Computed values

RuCuAl4 (space group P4/mmm, #123)
functional: PET-OMAD-S (machine-learned potential)
Hill-averaged shear modulus GH: 56.49 GPa
isotropic Young's modulus in the Voigt–Reuss–Hill (VRH) scheme: 144.7 GPa
elastic stiffness c11: 201.6 GPa
elastic stiffness c12: 39.22 GPa
elastic stiffness c13: 66.34 GPa
elastic stiffness c33: 253.8 GPa

Hf2TiSiO8 (space group I-4m2, #119), [110] axis strained uniaxially by +1.2%
functional: DFT-PBEsol
remark: doubtful
shortest center-to-vertex distance in the Hf coordination polyhedron: 2.067 Å

NaLiAl2Se4 (space group C2221, #20)
functional: MACE-MPA-0 (machine-learned potential)
lowest optical phonon frequency at Γ (imaginary shown as negative): 22.74 cm⁻¹

KYZn2Sb2 (space group Pmm2, #25), at 3 GPa
functional: PET-MAD-S 1.6 (machine-learned potential)
volume: 24 Å³ per atom

Ba4AlFeNb2O12 (space group Amm2, #38), [010] axis strained uniaxially by +1.5%
functional: hybrid DFT (HSE06)
largest atomic spin magnetic moment: 4.197 μ_B

ordered In0.6Al0.4As (space group Cm, #8), (001) plane strained biaxially by -0.75%
functional: DFT (r2SCAN)
calculated E_gap: 1.0 eV

NbCrN (space group P4/nmm), +1.2% biaxial strain in the (001) plane
functional: DFT-PBE
strain perpendicular to the (001) plane: -0.657 %

pyrite-type osmium diselenide, (001) plane strained biaxially by -1.2%
functional: MACE-MPA-0 (machine-learned potential)
volume: 18 Å³ per atom
measured: unstrained OsSe2 (Pa-3): volume 17.52 Å³/atom (diffraction)